Computed values

Compound, Symmetry, System, Functional, Average volume per atom [Å³/atom], observed
tetragonal strontium tin oxide, No. 140, -1.2% uniaxial strain along [110], MACE-MPA-0 (machine-learned potential), 13.6, unstrained SrSnO3 (Pnma): volume 13.07 Å³/atom (diffraction)
Cd₅HfSc₄, No. 123, -, PBEsol, 21.0, -
In₂O (indium(I) oxide), No. 164, -, SCAN+rVV10, 19.9, -
GeSi₆C, No. 38, -0.75% uniaxial strain along [001], PET-MAD-S 1.6 (machine-learned potential), 17.6, -
Hg₃SnS₄, No. 42, -, SevenNet-0 (machine-learned potential), 28.6, -
ordered Hf₀.₅Zr₀.₅V₃Ge₂, No. 38, +1.2% biaxial strain in the (001) plane, HSE06, 15.4, -
OsBa₂N₂, No. 139, -, ωB97X, 23.7, -
wurtzite zinc polonide, -, -, PET-MAD-S 1.6 (machine-learned potential), 31.7, ZnPo (F-43m): volume 31.39 Å³/atom (diffraction)
MoBiN₃, No. 40, +1% uniaxial strain along [100], SevenNet-l3i5 (machine-learned potential), 16.3, -
TiNb₂Sr₃O₉, No. 164, -, HISS, 12.5, -
Ba3ScAlO6, I4mm, -, SevenNet-l3i5 (machine-learned potential), 16.4, -
TaHf₂Te₆, No. 12, -, optB88-vdW, 30.8, -
MnRu, No. 123, -, PBEsol, 12.2, -
ZrGe, F-43m, -, PBEsol, 27.7, -
CsPbBr₃ (cesium lead tribromide), No. 127, -, HSE06, 41.3, CsPbBr3 (Pnma): volume 39.83 Å³/atom (diffraction)
CdKN₃O₆, No. 146, -, CAM-B3LYP, 14.0, volume 13.80 Å³/atom (diffraction)
Fe3CoPd2, C2/m, -, r2SCAN, 13.1, -
Al₂In₃N₃As₂, No. 8, -, AM05, 17.7, -
PbCO₃ (lead(II) carbonate), No. 59, -, HSE06, 13.0, PbCO3 (Pnma): volume 13.50 Å³/atom (diffraction)
BaSiN₂O₈, No. 12, -, HSE06, 10.7, -
AlKSiO₄, No. 82, -0.5% biaxial strain in the (001) plane, r2SCAN, 15.3, unstrained AlKSiO4 (P63): volume 14.35 Å³/atom (diffraction)
C₂₀H₁₀N₄S₂, No. 2, at 3 GPa, PET-OMat-S+D3(BJ) (machine-learned potential), 9.5, -
In₄NP₂As, No. 25, Pmm2 order with 29% unlike pairs, r2SCAN, 23.4, -
BiTaMg, No. 129, -, r2SCAN, 22.4, -